[HSE] tetragonal NbNi (P4/nmm): cell volume per atom = 14.3 Å3/atom
[GGA-PBEsol] monoclinic CoNiCu4 (Cm): cell volume per atom = 11.0 Å3/atom
[r²SCAN] trigonal LiZrSe2 (P-3m1): cell volume per atom = 20.2 Å3/atom
[SevenNet-0 (machine-learned potential)] trigonal Mg6SSe5 (P31m): cell volume per atom = 26.3 Å3/atom
[PET-OMat-S (machine-learned potential)] cubic ordered FeCo2Si0.75Ge0.25 (Pm-3m): cell volume per atom = 11.3 Å3/atom
[GGA-PBEsol] monoclinic LaSeO3F (P21/m): cell volume per atom = 19.1 Å3/atom
[SevenNet-l3i5 (machine-learned potential)] In2AsBi (I-42d): cell volume per atom = 34.6 Å3/atom
[GGA-PBEsol] tetragonal TaWN (P4/nmm): cell volume per atom = 12.3 Å3/atom
[r2SCAN+D3(BJ)] orthorhombic ordered Hf0.5Zr0.5Se5 (Amm2): cell volume per atom = 26.1 Å3/atom
[optPBE-vdW] orthorhombic ordered B3Al0.5In0.5Sb3As (Fmm2): cell volume per atom = 20.6 Å3/atom
[r²SCAN] rhombohedral NiSnBi (R-3m): cell volume per atom = 23.3 Å3/atom
[PET-OMat-S (machine-learned potential)] tetragonal SmB2C2 (P4/mbm): cell volume per atom = 10.8 Å3/atom
[r2SCAN+rVV10] orthorhombic AlOCl (Pca21): cell volume per atom = 18.4 Å3/atom [lab value: AlOCl (Pmmn): volume = 16.71 Å³/atom (diffraction)]
[GGA-PBEsol] monoclinic ordered In0.6Ga0.4As0.1P0.5Sb0.4 (C2) (remark: doubtful: it relaxed to a cell whose proportions differ from the given one's by over 8%): cell volume per atom = 26.9 Å3/atom
[GGA-PBEsol] monoclinic CoAg3Cu2 (C2/m): cell volume per atom = 13.9 Å3/atom
[GGA-PBEsol] trigonal CsHgInCl6 (P312): cell volume per atom = 33.6 Å3/atom